First-principles data

Q: What does HSE06 hybrid DFT give for TiIrP in F-43m?
A: The theoretical smallest direct band-gap energy E_g,dir is 2.16 eV and the theoretical E_g^SOC is 1.70 eV.

Task: estimate the HSE06 hybrid DFT result for Cs2KLi2I5 in Pnma.
Answer: theoretical smallest direct band-gap energy E_g,dir 4.66 eV and theoretical E_g^SOC 4.43 eV

Task: estimate the r2SCAN+U+rVV10 result for Bi3Fe2SbO10 in P2_1.
Answer: theoretical smallest direct band-gap energy E_g,dir 2.52 eV

Q: What does HSE06 hybrid DFT give for MgCdGe2P4 in I-4?
A: The theoretical smallest direct band-gap energy E_g,dir is 2.19 eV, the calculated density is 3.79 g/cm3 and the formation energy with respect to competing phases is -1 meV atom⁻¹.

Experimentally, Mg2GeO4 (spinel, Fd-3m) has an optical gap of 5.1 eV (film, spectroscopic ellipsometry).
Task: estimate the r2SCAN+U result for Mg2GeO4 in P4_122 (nonmagnetic calculation).
Answer: theoretical smallest direct band-gap energy E_g,dir 4.51 eV

Task: estimate the HSE06 hybrid DFT result for SO2F2 in Fmm2.
Answer: theoretical smallest direct band-gap energy E_g,dir 8.46 eV

Task: estimate the HSE06 hybrid DFT result for Mn4OF6 in P42/nmc.
Answer: theoretical smallest direct band-gap energy E_g,dir 4.00 eV, calculated density 4.36 g/cm3 and formation energy with respect to competing phases 26 meV atom⁻¹

Task: estimate the r2SCAN meta-GGA result for CaZn3S4 in P3m1.
Answer: theoretical smallest direct band-gap energy E_g,dir 2.12 eV

In experiments on MnSe (P63mc), the band gap is 3.5 eV (nanostructure, optical gap).
Q: What does r2SCAN+rVV10 give for MnSe in P6_3mc?
A: The theoretical smallest direct band-gap energy E_g,dir is 2.42 eV.

Q: What does HSE06 hybrid DFT give for Cs3SiH3I2 in P3m1?
A: The theoretical smallest direct band-gap energy E_g,dir is 3.85 eV.

Q: What does HSE06 hybrid DFT give for AlPO4 in C2?
A: The theoretical smallest direct band-gap energy E_g,dir is 7.56 eV.

Task: estimate the r2SCAN+rVV10 result for Cu2SnPS4F in P2_1.
Answer: theoretical smallest direct band-gap energy E_g,dir 1.68 eV

Q: What does r2SCANh give for YMn3O5 in P6_3/mmc?
A: The theoretical smallest direct band-gap energy E_g,dir is 1.52 eV, the calculated density is 4.79 g/cm3 and the formation energy with respect to competing phases is 19 meV atom⁻¹.

Measurements on MgSe (F-43m) find a band gap of 4.05 eV (zinc blende, 300 K).
Task: estimate the HSE06 hybrid DFT result for zinc-blende MgSe in F-43m.
Answer: theoretical smallest direct band-gap energy E_g,dir 3.62 eV

Q: What does r2SCAN meta-GGA give for GeTaN3 in P6_1?
A: The theoretical smallest direct band-gap energy E_g,dir is 2.53 eV.

Q: What does r2SCAN+U give for LaAgRuO4 in Pmc2_1?
A: The theoretical smallest direct band-gap energy E_g,dir is 1.70 eV.

When BeO (wurtzite, P63mc) is measured, the band gap is 10.6 eV.
Q: What does HSE06 hybrid DFT give for BeO in P42/mnm?
A: The theoretical smallest direct band-gap energy E_g,dir is 9.18 eV.

Q: What does HSE06 hybrid DFT give for Ta2O3 in R-3?
A: The theoretical smallest direct band-gap energy E_g,dir is 1.05 eV.

Task: estimate the r2SCAN+U result for Cu8Fe4Sc4Sn2O21 in P1.
Answer: theoretical smallest direct band-gap energy E_g,dir 1.18 eV

Q: What does HSE06 hybrid DFT give for MgW2MoN6 in P6_3/mmc?
A: The theoretical smallest direct band-gap energy E_g,dir is 1.95 eV.

Task: estimate the r2SCAN+U result for Li2Be2MnAl2O7 in P3m1.
Answer: theoretical smallest direct band-gap energy E_g,dir 2.53 eV

Q: What does HSE06 hybrid DFT give for LiBe2AlO4 in P3m1?
A: The theoretical smallest direct band-gap energy E_g,dir is 8.89 eV.

Experiment gives NaBO2 (hexagonal, R-3c) a density of 2.464 g/cm³.
Task: estimate the r2SCANh result for NaBO2 in I-42d.
Answer: theoretical smallest direct band-gap energy E_g,dir 8.26 eV, calculated density 3.26 g/cm3 and formation energy with respect to competing phases 70 meV atom⁻¹

Q: What does HSE06 hybrid DFT give for In3Te4I in C2?
A: The theoretical smallest direct band-gap energy E_g,dir is 1.64 eV.

Q: What does HSE06 hybrid DFT give for Mn2TcO6 in P-31m?
A: The theoretical smallest direct band-gap energy E_g,dir is 2.30 eV.

As measured, Cs2Te (Pnma) has a band gap of 3.3 eV.
Q: What does HSE06 hybrid DFT give for Cs2Te in Fm-3m?
A: The theoretical smallest direct band-gap energy E_g,dir is 3.10 eV.

Q: What does r2SCAN meta-GGA give for PrZn3WN5 in Ima2 (remark: 4f levels left out)?
A: The theoretical smallest direct band-gap energy E_g,dir is 2.30 eV.

Task: estimate the HSE06 hybrid DFT result for MgBe6C2N2 in R-3m.
Answer: theoretical smallest direct band-gap energy E_g,dir 4.66 eV

Q: What does r2SCAN+U give for ScTi3O6 in C2/m?
A: The theoretical smallest direct band-gap energy E_g,dir is 0.67 eV.

Q: What does HSE06 hybrid DFT give for rhombohedral AgBiSe2 in R-3m?
A: The theoretical smallest direct band-gap energy E_g,dir is 1.37 eV.

Task: estimate the r2SCAN meta-GGA result for BaIn2ZrN4 in I-42m.
Answer: theoretical smallest direct band-gap energy E_g,dir 1.06 eV

Q: What does HSE06 hybrid DFT give for RbNaMn2P2 in P4/nmm?
A: The theoretical smallest direct band-gap energy E_g,dir is 1.89 eV.